First-principles data

As$_{2}$BGa$_{2}$P (No. 44), biaxially strained by +3% in the (001) plane by WC => calculated E$_{g}$^dir 0.583 eV
GePdSe$_{4}$ (No. 10), (100) plane strained biaxially by +3%, remaining dimensions unchanged by r2SCAN-L => density of states N(E) averaged over approximately E$_{F}$ ± 0.2 eV 0.158 states/eV per atom
Ag$_{2}$P$_{2}$Yb (No. 164) by mBEEF => density of states N(E) averaged over approximately E$_{F}$ ± 0.2 eV 0.570 states/eV per atom
Al$_{2}$As$_{8}$Ga$_{5}$In (No. 5), at 1.5 GPa by hybrid DFT (HSE06) => electron effective mass 0.09 m_e
C$_{5}$H$_{6}$N$_{2}$O$_{4}$ (No. 2), at 6 GPa by r2SCAN+D3(BJ) => unit-cell edge length a 3.210 angstrom, cell parameter along the b axis 9.424 angstrom, cell length c 9.635 angstrom, density 2.050 g/cm3, average nearest-neighbour interatomic distance 1.102 angstrom
Ni$_{4}$RhSc$_{5}$ (No. 123) by SevenNet-l3i5 (machine-learned potential) => second-order elastic constant C$_{44}$ 30.35 GPa, ν$_{H}$ 0.368, polycrystalline longitudinal sound velocity 5.206 km/s, S-wave velocity of the polycrystalline material 2.379 km/s, elastic Debye temperature θ$_{D}$ 316.3 K
AgCuRh$_{4}$ (No. 38) by hybrid DFT (HSE06) => volume per atom 13.9 Å³ per atom
Ag$_{4}$GeS$_{6}$Si (No. 8), at 2 GPa by DFT-PBEsol => volume per atom 20.5 Å³ per atom
BaCu$_{2}$Ga$_{2}$Y (No. 164) by DFT-PBEsol => density of states N(E) averaged over approximately E$_{F}$ ± 0.2 eV 0.709 states/eV per atom
pyrochlore Ge$_{2}$In$_{2}$O$_{7}$ by DFT (r2SCAN) => volume per atom 10.5 Å³ per atom [expt.: Ge2In2O7 (C2/m): volume 12.54 Å³/atom (diffraction)]
C$_{3}$H$_{3}$N$_{7}$S$_{3}$ (No. 2) by r2SCAN+D3(BJ) (remark: doubtful) => electron effective mass 1.46 m_e
CoCu6Al7 (P2/m), +0.75% biaxial strain in the (001) plane by DFT-PBEsol => energy relative to the unstrained structure 0.541 meV atom⁻¹, average in-plane normal stress (+ tensile, − compressive) 0.784 GPa